Calculated properties

* VCoAg in Imm2, (100) surface, 7.5 Å film: PBE (remark: doubtful) surface energy 1.81 J/m²
* CsCl-type FeAl(110) slab, 10.2 Å thick: PBE magnetic moment 0.65 μB per atom
* PbCd$_5$S$_5$Te in No. 8: PBEsol calculated band gap 1.18 eV
* IrWO$_5$ in No. 38, neutral V$_\text{O}$ (next to 2 Ir and 1 W), pure-element reservoirs, 28-atom supercell: r2SCAN+rVV10 (remark: doubtful: it includes the strain energy of another functional's geometry) formation energy 2.78 eV
* Si$_5$CGe$_4$(100) slab in No. 44, 7.5 Å thick: PBEsol0 calculated band gap 0.86 eV
* R-Nb$_2$O$_5$(100) slab in No. 12, 19.3 Å thick: HSE06@PBE ionization energy 7.00 eV; vs experiment: Nb2O5 (phase not stated): ionisation energy = 7.79 eV
* B$_4$PN$_3$ in No. 8: GFN1-xTB (tight binding) volume 7.4 Å³ per atom
* IrRhZnGe(110) slab in No. 216, 4.3 Å thick: PET-OMat-S (machine-learned potential) surface energy 1.20 J/m²
* Ti$_3$SnS$_8$, Sc$_\text{Ti}$ in a sheet, 1 of 9 replaced: PBE work function 6.42 eV
* Ge$_2$ZrTiO$_8$ in No. 10: PBEsol density 5.419 g/cm³, mean distance to the nearest neighbour 1.932 Å, lattice constant a 4.605 Å, lattice constant b 2.977 Å, lattice constant c 9.218 Å, β of the conventional cell 90.63 °
* MgZn4O5 in C2/m, (100) surface, 8.7 Å film: rigid-ion Morse (force field) surface energy 2.73 J/m²
* RuCoSi$_2$ in No. 4: PBE (remark: doubtful: it includes the strain energy of another functional's geometry) formation energy -0.50 eV per atom
* ordered Hf$_{0.5}$Zr$_{0.5}$Si(100) slab in No. 31, 3.8 Å thick: PW91 (remark: doubtful: it includes the strain energy of another functional's geometry) surface energy 1.93 J/m²
* Si$_2$CGe(11$\bar{2}$0) slab in No. 156, 6.8 Å thick: MS2 electron affinity 4.31 eV
* ordered PtGe$_{0.5}$Si$_{0.5}$(100) slab in No. 31, 7.3 Å thick: PBEsol work function 4.88 eV
* WSiGe(010) slab in No. 59, 16.0 Å thick: r2SCAN work function 4.58 eV
* MnFe$_2$Ni in No. 123: LDA (remark: doubtful) magnetic moment 0.65 μB per atom
* NiAs-type MnSb in No. 194: PBE magnetic moment 1.60 μB per atom; vs experiment: saturation moment per atom = 1.75 μB
* Y$_2$ScNbO$_7$(010) slab in No. 8, 4.8 Å thick: PBE ionization energy 4.98 eV
* Sr$_2$PbO$_4$ in No. 55: PBEsol lattice constant a 6.138 Å, lattice constant b 10.07 Å, lattice constant c 3.500 Å; vs experiment: a = 6.159, b = 10.078, c = 3.502 Å (orthorhombic Pbam, single crystal, single-crystal X-ray diffraction, on the paper's own axes)
* alpha-cristobalite-like CO$_2$(100) slab in No. 92, 9.9 Å thick: PBE electron affinity 3.36 eV
* HfSiC$_2$(11$\bar{2}$0) slab in No. 156, 5.0 Å thick: HSE06@PBE calculated smallest direct gap 1.312 eV
* AgCuIn$_2$S$_4$(100) slab in No. 82, 11.2 Å thick: HSE06 ionization energy 5.68 eV
* HfSeTe in No. 156, neutral V$_\text{Te}$, calculated in a cell of 27 atoms: PBE density of states within about 0.4 eV of the Fermi level 0.328 states/eV per atom